DFT results

formula & space group & system & observed & functional & remark & conduction band minimum below the vacuum level [eV] \\
\hline
ordered GaSe$_{0.5}$S$_{0.5}$ & Pmn2$_{1}$ & (100) facet, film 3.7 angstroms in thickness & - & HSE06@PBE & - & 4.44 \\
Si3GeSn2 & P3m1 & (11-20) surface, 4.2 Å film, hydrogen-capped & - & HSE06 hybrid DFT & - & 2.80 \\
LiBiSeTe & Pmn2$_{1}$ & (100) facet, film 8.9 angstroms in thickness & - & optB88-vdW & - & 4.42 \\
wurtzite SiC & - & (10$\bar{1}$0) facet, 5.3 Å slab, dangling bonds saturated with H & - & PBE0@PBE & - & 0.95 \\
Al$_{2}$CTe & R3m & (11$\bar{2}$0) facet, film 3.6 angstroms in thickness & - & DFT (PBE) & - & 3.53 \\
GaAl$_{2}$P$_{3}$ & P3m1 & (11$\bar{2}$0) facet, film 7.7 angstroms in thickness & - & PBE0@PBE & - & 3.79 \\
AgInTe2 & R-3m & (11-20) surface, 4.2 Å film & - & DFT (PBEsol) & - & 3.63 \\
BiSb$_{3}$Te$_{6}$ & Cm & two-dimensional crystal, 1L & - & PBE+D3(BJ) & - & 4.20 \\
In$_{6}$Se$_{5}$S & Cm & two-dimensional crystal, 1L & - & RPBE & doubtful & 4.25 \\
Sc4SeS5 & - & neutral S vacancy (site 1 of 5) in a sheet, 30-atom cell & - & optB88-vdW & doubtful & 5.33 \\
In$_{2}$GaSb$_{3}$ & I$\bar{4}$m2 & (100) facet, film 4.6 angstroms in thickness & - & DFT (PBE) & - & 4.02 \\
δ-GaSe & - & two-dimensional crystal, 1L & GaSe (phase not stated): electron affinity 3.35 eV & DFT-LDA & - & 3.95 \\
ordered CdS$_{0.5}$Se$_{0.5}$ & R3m & (11$\bar{2}$0) facet, film 6.4 angstroms in thickness & - & DFT (PBE) & - & 4.18 \\
BaSnS2 & P21/c & (010) surface, 5.9 Å film & - & DFT-LDA & - & 2.18 \\
InGaAs2 & Pmn21 & (100) surface, 6.2 Å film & - & DFT (PBE) & - & 4.42 \\
rock-salt CaTe & - & (001) facet, film 9.4 angstroms in thickness & CaTe (Fm-3m): electron affinity 3.53 eV (temperature dependence of conductivity and thermionic emission) & HSE06 hybrid DFT & - & 2.49 \\
ordered Si$_{1.5}$Ge$_{0.5}$C & C222$_{1}$ & (110) facet, film 13.6 angstroms in thickness & - & HSE03 & - & 4.03 \\
YScInN$_{3}$ & P3m1 & (11$\bar{2}$0) facet, film 10.1 angstroms in thickness & - & DFT (PBEsol) & - & 2.77 \\
In2SeS & R3m & sheet, 4 layers & - & r2SCAN+D4 & doubtful & 4.91 \\
In$_{6}$Ga$_{2}$Se$_{3}$S$_{5}$ & - & two-dimensional crystal & - & r2SCAN+D4 & doubtful & 4.13 \\
In$_{2}$AlAsSb$_{2}$ & P3m1 & (11$\bar{2}$0) facet, film 4.5 angstroms in thickness & - & DFT (PBE) & - & 3.74 \\
SrF2 & - & (111) film, about 10 Å thick & - & PBE+D3(BJ) & - & 1.39 \\
Cs$_{4}$PBr & R$\bar{3}$m & (11$\bar{2}$0) facet, film 12.5 angstroms in thickness & - & DFT (PBE) & - & 1.82 \\
ordered Si$_{0.5}$Sn$_{0.5}$ & Pmma & (100) facet, 16.6 Å slab, dangling bonds saturated with H & - & DFT (PBE) & - & 3.75 \\
Pt$_{3}$SeS$_{5}$ & - & two-dimensional crystal & - & DFT (PBEsol) & doubtful & 4.61 \\
AlN & F$\bar{4}$3m & (110) facet, film 10.8 angstroms in thickness & AlN (phase not stated): electron affinity 1.9 eV (clean surface, approximate) & DFT (PBEsol) & - & 3.06 \\
ordered GeSe$_{0.5}$S$_{0.5}$ & Pmc2$_{1}$ & two-dimensional crystal, 3 ML & - & HSE06@PBE & doubtful & 3.23 \\
CaHF & F$\bar{4}$3m & (110) facet, film 11.5 angstroms in thickness & - & DFT (PBEsol) & - & 0.89 \\
KI & - & thin (001)-oriented layer, approximately 11 Å thick & - & DFT (PBE) & - & 1.79 \\
Pb3Cd2S3Te2 & R3m & (11-20) surface, 6.3 Å film & - & DFT (PBEsol) & - & 4.29 \\
ordered MnS$_{0.5}$Te$_{0.5}$ & R3m & (11$\bar{2}$0) facet, film 4.2 angstroms in thickness & - & DFT (PBEsol) & - & 4.47 \\
zinc-blende Si$_{0.5}$Ge$_{0.5}$ & - & (110) facet, 7.8 Å slab, dangling bonds saturated with H & - & r2SCAN+rVV10 & - & 3.27 \\